Al4ZnCu [I422, no. 97], Cd incorporated on the Cu sublattice (CdCu), substituted fraction x = 1/4 / RPBE / DOS near EF (about ±0.4 eV): 0.280 states/eV per atom
In4NPAs2 [P1], O substituting for N, 1 in 4 / LDA (remark: doubtful: the average over energy may be far from the value at the Fermi level itself, and can even change the other way) / DOS near EF (about ±0.4 eV): 0.102 states/eV per atom
AlCuAg(100) slab [Imm2, no. 44], 9.1-Å-thick slab / r2SCAN / work function Φ: 4.28 eV
TaWTe4 [P-6m2, no. 187], Nb incorporated on the W sublattice (NbW), substituted fraction x = 1/4 / rev-vdW-DF2 / lattice constant a: 3.623 Å / c lattice constant: 13.83 Å / ⟨dNN⟩ (dopant site, 6-fold coordination): 2.788 Å / ΔV_atom/V_atom: 0.001 %
Al2ScYN4 [R-3m, no. 166], O incorporated on the N sublattice (ON) (next to 3 Al and 3 Y), substituted fraction x = 1/16 / PBEsol / lattice constant a: 3.095 Å / c lattice constant: 30.21 Å / ⟨dNN⟩ (dopant site, 6-fold coordination): 2.263 Å / ΔV_atom/V_atom: -0.591 %
Cu3Co(110) slab [Pmmm, no. 47], 6.1-Å-thick slab / PBEsol / nearest-neighbor distance averaged over all atoms: 2.433 Å / z_max − z_min of the slab's atomic positions: 4.125 Å / minimum distance between any two atoms: 2.326 Å
SnSi3 [P2/m], (100) surface, 17.1 Å film, hydrogen-capped / SCAN (remark: doubtful: it includes the strain energy of another functional's geometry) / excess energy per unit surface area vs. the bulk and free H2 molecules: 0.206 J m-2
cadmium chloride [R-3m, no. 166], neutral Cd vacancy (VCd), Cd-rich case, periodic cell with 48 atoms / PBE+D3(BJ) / formation energy: 5.65 eV
ordered Hf0.75Zr0.25O2 [Pmm2, no. 25], In incorporated on the Hf sublattice (InHf) (site 2 of 2), substituted fraction x = 1/6 / PBEsol (remark: doubtful) / substitution energy E_sub: 8.26 eV
Nb2CN [P3m1, no. 156] / PW91 / DOS near EF (about ±0.4 eV): 0.634 states/eV per atom
boron thiophosphate(100) slab [I-4, no. 82], 10.6-Å-thick slab / PBE0@PBE / calculated smallest valence-to-conduction band gap at the same k-point: 4.043 eV [lab value: bulk BPS4 (alloy, Ibam): band gap = 3.3 eV (UV-vis-NIR spectroscopy)]
FeNiB2 [P21/m], (010) surface, 4.5 Å film / PBE (remark: doubtful: it includes the strain energy of another functional's geometry) / surface energy γ: 2.94 J m-2
B1 aluminum nitride(001) slab, 10.1-Å-thick slab / r2SCAN / surface energy γ: 1.55 J m-2
CoAl3 [Pm-3m], (111) surface, 10.9 Å film / PBE / DOS near EF (about ±0.2 eV): 0.475 states/eV per atom
NbTi2Ba3O9 [P-3m1, no. 164] / SevenNet-l3i5 (machine-learned potential) / Hill-averaged shear modulus GH: 81.62 GPa / modulus of elasticity (Hill average): 206.0 GPa / frequency of the highest optical mode at Γ in the computed cell: 583.1 cm^-1 / mixing energy relative to BaTiO3 and BaNbO3 in the Pm-3m structure: -14.49 meV atom⁻¹ / ν (Hill average): 0.262 / vL (polycrystal): 6.458 km s⁻¹
In3Lu(111) slab [Pm-3m, no. 221], 10.4-Å-thick slab / PBE (remark: doubtful: it includes the strain energy of another functional's geometry) / surface energy γ: 0.59 J m-2